First-principles data

Crystal  Space group  Case  Method  Remark  Result  observed
orthorhombic GeSi₂O₆  C222, no. 21  -  DFT-r2SCAN  -  theoretical smallest direct gap 5.376 eV  -
tetragonal Bi₂GdO₄Br  P4/mmm, no. 123  -  DFT-PBE  -  volume 18.2 Å³/atom  volume 17.40 Å³/atom (diffraction)
rock-salt TiN  Fm-3m  -2% uniaxial strain along [001]  DFT-PBE  -  lowest optical phonon at the zone centre (negative if imaginary) 496.5 cm⁻¹  -
CoNiGeSi  Pmm2  -  AM05  -  density of states within about 0.2 eV of the Fermi level 0.522 states/eV per atom; mean Fermi velocity 3.137 10⁵ m/s  -
LiAgCl2  P4/mmm  -  DFT-PBEsol  doubtful  hole mass (harmonic mean over directions) 0.967 m_e  -
tetragonal Cu₂SrO₂  I4₁/amd, no. 141  +2% biaxial strain in the (001) plane  DFT-PBEsol  -  theoretical band gap 1.70 eV  unstrained Cu2SrO2 (I41/amd): band gap 3.3 eV (298 K)
rhombohedral SnPb₄S₄Se  R3m, no. 160  -  DFT-PBE  doubtful: the gap is so narrow that the bands may be inverted  hole mass (harmonic mean over directions) 0.114 m_e  -
orthorhombic Zn₂MgSe₃  Imm2, no. 44  -  GLLB-SC  -  theoretical band gap 3.07 eV  -
EuGe2-type calcium disilicide  -  -1.5% biaxial strain in the (11-20) plane  MACE-MPA-0 (machine-learned potential)  without LO-TO splitting  top optical phonon 405 cm-1  unstrained CaSi2 (layered Zintl phase, R-3m): highest zone-centre phonon 415 cm⁻¹ (powder, Raman spectroscopy)
LuTaO4  P1  -  DFT-PBE  -  volume 12.9 Å³/atom  LuTaO4 (P2/c): volume 11.92 Å³/atom (diffraction)
tetragonal Zr₂ZnPbO₆  P4/mmm, no. 123  -  DFT-PBEsol  -  energy of formation -2.23 eV/atom  -
monoclinic VTaO₅  P2₁/m, no. 11  at 6 GPa  DFT-r2SCAN  -  hole mass (harmonic mean over directions) 2.429 m_e  -
tetragonal barium titanate  P4mm, no. 99  -3% uniaxial strain along [001], other dimensions held  rigid-ion Morse (force field)  doubtful  energy relative to the unstrained cell 8.989 meV/atom; uniaxial stress, positive in tension -7.888 GPa  -
tetragonal SnHfSr₂O₆  I4/m, no. 87  -  DFT-r2SCAN  -  energy of formation -3.08 eV/atom  -
rutile molybdenum dioxide  P4₂/mnm, no. 136  at 5 GPa, started as Pnnm  DFT (LDA)  doubtful: it includes the strain energy of another functional's geometry  enthalpy relative to the rutile structure 0.010 meV/atom  -
rhombohedral Ge₂Sb₂STe₄  R3m, no. 160  -  r²SCAN+rVV10  doubtful: it includes the strain energy of another functional's geometry  energy of formation -0.08 eV/atom  -